Compound, Space group, System, Method, Remark, Result, observed
BiSbGeO₅, Cm, "[001] axis strained by +2.4%, remaining dimensions unchanged", PBEsol, -, ε_s 40.6, -
Cu₂Pt₃, P3̄m1, -, PET-OMAD-S (machine-learned potential), -, volume 14.6 A^3/atom, -
CaIn₂B₂O₇, R32, 2 GPa, PBEsol, without LO-TO splitting, highest phonon wavenumber at q = 0 (without LO–TO splitting) 1262 cm-1, -
NiTa2S2O4, Cm, -, PBEsol, -, magnetic moment per atom 0.10 Bohr magnetons per atom, -
L21 MnFe2Ga, Fm-3m, -, HSE06, not the ground state, magnetic moment per atom 2.57 Bohr magnetons per atom, -
scheelite-type LuAsO₄, -, -, r2SCAN+D3(BJ), -, mean electronic dielectric constant ε_∞ 3.786; static refractive index n(0) averaged over directions 1.946; optical anisotropy Δn (n_e − n_o) -0.046, -
Sc₆InGa₂S₃, C2/m, -, r2SCAN, -, density 4.344 g/cc; average nearest-neighbor distance 2.634 angstrom; a-axis length 6.188 angstrom; lattice parameter b 10.73 angstrom; c-axis lattice parameter 7.437 angstrom; conventional-cell β 106.2 deg, -
BaHfSb2, R-3m, -, v2-sregTM, -, DOS within ~0.2 eV of E_F 0.214 states/eV per atom; ⟨v_F⟩ 5.577 10⁵ m/s, -
TiAuCl₆, P1̄, -, r2SCAN+D3(BJ), -, magnetic moment per atom 0.12 Bohr magnetons per atom, -
rock-salt CsF, Fm3̄m, under biaxial strain of +2.25% in the (001) plane, PBEsol, -, volume 27.1 A^3/atom, unstrained CsF (Fm-3m): volume 27.11 Å³/atom (diffraction)
Ti₃Rh₂Ag, P4/mmm, -, r2SCAN, -, volume 15.6 A^3/atom, -
ScInAl₂N₄, P4̄m2, -, LDA, -, theoretical E_g (direct) 2.022 eV, -
F, R3̄m, 4 GPa, HSE06+D3, doubtful: two programs disagree under rVV10, a-axis length 2.849 angstrom; c-axis lattice parameter 10.23 angstrom; density 2.632 g/cc; average nearest-neighbor distance 1.386 angstrom; distance from fluorine to the closest atom in its first coordination shell 1.386 angstrom; longest F–X distance (X = first-shell neighbor) 1.386 angstrom, F2 (solid) at ambient pressure: density 1.9 g/cm³
AuAlS₂, P2/c, -, PBEsol, -, effective mass of electrons 0.25 m0, -
ZrTiSi, I4/mmm, -, PET-OMat-S (machine-learned potential), without LO-TO splitting, highest phonon wavenumber at q = 0 (without LO–TO splitting) 331 cm-1, -
BSe, R3̄m, -, r2SCAN+D4, -, heat of formation -0.23 eV atom⁻¹, -
CaTaN2, R-3m, -, RPA@r2SCAN, -, heat of formation -1.28 eV atom⁻¹, "formation enthalpy -643.7 kJ/mol (powder, high-temperature oxide melt drop solution calorimetry)"
Al4SiGe3P4, Cm, -, PBEsol, without LO-TO splitting, highest phonon wavenumber at q = 0 (without LO–TO splitting) 434 cm-1, -
Ca8Cd3Ag, P422, -, r2SCAN, -, volume 33.2 A^3/atom, -
Ga₃Al₅As₈, R3m, using the Ga₃Al₅P₈ cell parameters, HSE06, -, theoretical energy gap 1.80 eV, -
PdAu₂Zn₂, R3̄m, -, HSE06, -, softest optical mode frequency at q = 0 (negative if unstable) 91.39 cm-1, -
ZrInSe, P4/nmm, -, r2SCAN, -, density 7.216 g/cc; average nearest-neighbor distance 2.825 angstrom; a-axis length 3.881 angstrom; c-axis lattice parameter 8.711 angstrom; In-site bond length averaged over the 4 nearest neighbours 2.744 angstrom, -
In₄N₃P, Cm, -, PET-MAD-S 1.6+D3(BJ) (machine-learned potential), -, heat of formation -0.10 eV atom⁻¹, -
wurtzite MgSe, -, -, SCAN, -, energy relative to zinc blende -6.45 meV per atom, -